Computed values

* Y$_{4}$PbPTe$_{2}$ (Imma, No. 74): r2SCAN+rVV10 volume per atom 28.0 Å³ per atom
* AgCd$_{2}$GaS$_{4}$ (Pmn2$_{1}$, No. 31), biaxial ε$_{∥}$ = -1.5%, (001) plane: GGA-PBEsol average electron effective mass 0.13 mₑ
* Pb$_{3}$Zn$_{3}$S$_{2}$Te$_{4}$ (P4mm, No. 99): vdW-DF2 DOS near E$_{F}$ (about ±0.4 eV) 0.339 states/eV per atom
* Fe2Co2In (R-3m): HSE DOS near E$_{F}$ (about ±0.2 eV) 0.403 states/eV per atom, spin polarization near the Fermi level -41.91 %, maximum local spin moment 3.143 μB
* UGa$_{3}$ (P4/mmm, No. 123): WC (remark: not the ground state) calculated bandgap energy 0.00 eV; vs observed: UGa3 (Cu3Au type, Pm-3m): band gap 0 eV (a metal, no gap)
* SrRh$_{2}$SiGe (I4mm, No. 107): HSE DOS near E$_{F}$ (about ±0.2 eV) 0.227 states/eV per atom
* Te (P4$_{1}$, No. 76): rev-vdW-DF2 calculated lowest direct band-gap energy E$_{dir}$ 0.530 eV; vs observed: Te (P3221): band gap 0.33 eV
* W2Ru7Ir (P3m1): SevenNet-0 (machine-learned potential) arithmetic mean of the Voigt and Reuss shear moduli 38.15 GPa, Young's modulus (Voigt–Reuss–Hill average) 109.7 GPa, elastic stiffness coefficient c$_{11}$ 368.4 GPa, elastic stiffness coefficient c$_{12}$ 297.5 GPa, elastic stiffness coefficient c$_{13}$ 242.7 GPa, elastic stiffness coefficient c$_{33}$ 346.4 GPa
* Ni$_{2}$SiGe (Fm$\bar{3}$m, No. 225), pressurized to 4 GPa: MACE-MPA-0 (machine-learned potential) volume per atom 11.9 Å³ per atom
* CuPS$_{3}$ (P4$_{2}$/mnm, No. 136): HSE average electron effective mass 1.26 mₑ
* AgCu2Al3In (Amm2): HSE DOS near E$_{F}$ (about ±0.4 eV) 0.308 states/eV per atom
* Nb$_{4}$TiSe$_{8}$Te$_{2}$ (P3m1, No. 156): vdW-DF-C09 DOS near E$_{F}$ (about ±0.4 eV) 0.552 states/eV per atom